First-principles data

HfZr2TiO8 in Pm, #6, -2.25% biaxial strain in the (100) plane by PBE → calculated direct band gap 3.154 eV
WMoO6 in P4cc, #103, -2.4% biaxial strain in the (001) plane by rSCAN → calculated direct band gap 1.315 eV
SnGeO2 in P4/nmm, #129 by r2SCAN+rVV10 → volume 15 Å³ per atom
Sr3HfSn2O9 in P4/mmm, #123 by PBEsol (remark: doubtful: it includes the strain energy of another functional's geometry) → formation energy from the elements -2.6 eV/atom
Al2AsSb in P3m1, #156, -3% biaxial strain in the (0001) plane by r²SCAN → E(ε) − E(0) 22.42 meV/atom, average in-plane stress (σ_xx + σ_yy)/2 (tensile > 0) -4.793 GPa
LaNbO4 in P-4m2, #115 by PBE → calculated band gap E_g 1.3 eV [experiment: LaNbO4 (monoclinic fergusonite, C2/c): band gap = 4.35 eV (powder, UV-vis diffuse reflectance)]
WMoS4, sheet by PBEsol → electron effective mass 0.42 m_e
LaNdCuO4 in I4mm, #107 by PBE → density of states within about 0.2 eV of the Fermi energy 0.806 states/eV per atom, DOS spin polarization near E_F 89.53 %, highest spin moment of any atom 2.670 μB
t-Se, -1.6% uniaxial strain along [11-20] by LDA → calculated band gap E_g 0.3 eV [experiment: unstrained Se (P3121): band gap = 1.89 eV (300 K)]
In6Se7 in P21/m, #11, +2.4% biaxial strain in the (001) plane by r²SCAN → volume 27 Å³ per atom [experiment: unstrained In6Se7 (P21): volume = 25.55 Å³/atom (diffraction)]
Al2O3 in R3m, -2% biaxial strain in the (0001) plane by PBE0@PBE → calculated direct band gap 6.798 eV [experiment: unstrained Al2O3 (α (sapphire), R-3c): band gap = 8.8 eV]
Nb2ZrGeO8 in Pmm2, #25 by PBE (remark: doubtful: it includes the strain energy of another functional's geometry) → formation energy from the elements -2.4 eV/atom